DFT results

Formula; Symmetry; System; measured; Functional; Calculated minimum direct band gap [eV]
c-boron nitride(110) surface; -; 16.7 Å thick film; BN (hexagonal (layered), P63/mmc): smallest direct gap = 6.42 eV (film, 300 K, photocurrent excitation spectroscopy); HSE06@PBE; 4.570
ScYN2; -; (11-20) film, about 8 Å thick, with Al for the outermost Sc; -; PBE; 1.462
tetragonal SnHfO4(110) surface; I41md; 9.7 Å thick film; -; PBE0@PBE; 4.898
GaAlO3; R-3; (0001) surface, 8.9 Å film; GaAlO3 (alloy, R-3c): band gap = 6.45 eV (film, XPS energy-loss onset); HSE06@PBE; 5.244
CuPt-ordered GaAlAs2; R3m; -; -; PBE; 0.819
orthorhombic zinc germanium nitride(010) surface; Pna21; 9.7 Å thick film; bulk ZnGeN2 (Pna21): band gap = 3.2 eV; PBEsol; 1.532
CdZnSSe; P3m1; -; Cd0.5Zn0.5S0.5Se0.5 (wurtzite, P63mc): band gap = 2.43 eV (film, 300 K, optical transmission); PBE; 0.579
monoclinic Zn2CdHg3Te6(010) surface; Cm; 20.1 Å thick film; -; r2SCAN; 0.955